First-principles data

Compound; Space group; Case; Theory; Remark; Highest zone-center phonon [cm⁻¹]; measured
orthorhombic NiAgCu2; #25; -; PET-OMat-S (machine-learned potential); without LO-TO splitting; 238; -
Bi2OSeCl2; P-4m2; -; SevenNet-l3i5 (machine-learned potential); without LO-TO splitting; 250; -
NiPS3; -; 2D form; r²SCAN; "doubtful; without LO-TO splitting"; 554; -
Cs2SnI6 double perovskite; -; +2% uniaxial strain along [111], other dimensions held; WC; without LO-TO splitting; 163; -
SrPbCl4; R-3m; -; PBE; without LO-TO splitting; 172; -
rhombohedral Mn5NiO8; #166; -; MACE-MPA-0 (machine-learned potential); "not the ground state; without LO-TO splitting"; 507; -
NaCl; -; -1% uniaxial strain along [001]; LDA; "doubtful; without LO-TO splitting"; 214; NaCl (Fm-3m): highest zone-centre phonon 164 cm⁻¹ (film, far-infrared transmission)
cubic RuSi2; #225; -; PET-OMat-S (machine-learned potential); without LO-TO splitting; 290; -
PbSi5; P-1; -; PET-OMat-S (machine-learned potential); without LO-TO splitting; 489; -
MnF2; -; 2D form; PBEsol+U; without LO-TO splitting; 379; -
tetragonal Re2OsB2; #127; -; SevenNet-0 (machine-learned potential); without LO-TO splitting; 579; -
tetragonal Mn5Co4Pd; #123; -; PET-OMat-S (machine-learned potential); without LO-TO splitting; 302; -
rhombohedral InAlN2; #160; -; PBEsol; without LO-TO splitting; 717; -
alpha-LiAlO2; #166; -2.4% biaxial strain in the (0001) plane; PBEsol; without LO-TO splitting; 745; -
ZnTe; -; -1% biaxial strain in the (001) plane; PBE; without LO-TO splitting; 171; unstrained ZnTe (F-43m): highest zone-centre phonon 176.8 cm⁻¹ (inelastic neutron scattering at room temperature)
orthorhombic Pb2HfNbO6; #25; -; PBEsol; without LO-TO splitting; 657; -
tetragonal GeO2; -; at 6 GPa; rigid-ion Morse (force field); without LO-TO splitting; 1003; GeO2 (rutile, P42/mnm) at ambient pressure: highest zone-centre phonon 870 cm⁻¹ (B2g Raman)
TaWAl6; P4/mmm; -; PBE; without LO-TO splitting; 344; -
trigonal InAl2Bi3; #156; -; PBEsol; without LO-TO splitting; 281; -
hexagonal KPb2PCl2; #187; at 2 GPa; PBEsol; without LO-TO splitting; 250; -
rutile TiO2; P42/mnm; -; PET-OMat-S (machine-learned potential); without LO-TO splitting; 769; highest zone-centre phonon 828 cm⁻¹ (300 K, polarised Raman)
SnGeSe2; -; sheet; CHGNet 0.3.0 (machine-learned potential); without LO-TO splitting; 168; -
RuCu; P4/mmm; -; r²SCAN; without LO-TO splitting; 254; -
Ba2O3; I41md; -; MACE-MPA-0 (machine-learned potential); without LO-TO splitting; 833; -
hydrophilite (CaCl2); -; -; r²SCAN; without LO-TO splitting; 250; -
rhombohedral Ga2TeSe; #160; +2.25% uniaxial strain along [1-100]; revPBE+D3; without LO-TO splitting; 289; -
A7 Sb; -; +2.25% biaxial strain in the (0001) plane, other dimensions held; WC; without LO-TO splitting; 136; unstrained Sb (R-3m): highest zone-centre phonon 155.8 cm⁻¹ (single crystal, 7 K, femtosecond pump-probe reflectivity)
orthorhombic GaB3As3Sb; #25; -; PBEsol; without LO-TO splitting; 647; -
tetragonal LaC2; I4/mmm; at 6 GPa; PBE; without LO-TO splitting; 1660; -
trigonal Al2Cu; #164; +0.5% uniaxial strain along [1-100]; EAM (force field); "doubtful: it relaxed to a cell whose proportions differ from the given one's by over 8%; without LO-TO splitting"; 328; -
wurtzite MgO; P63mc; on the lattice of ZnO; PBEsol; without LO-TO splitting; 532; unstrained MgO (rocksalt, Fm-3m): highest zone-centre phonon 401 cm⁻¹ (powder, IR absorption)
orthorhombic MgRuO3; #62; -; MACE-MPA-0 (machine-learned potential); without LO-TO splitting; 569; -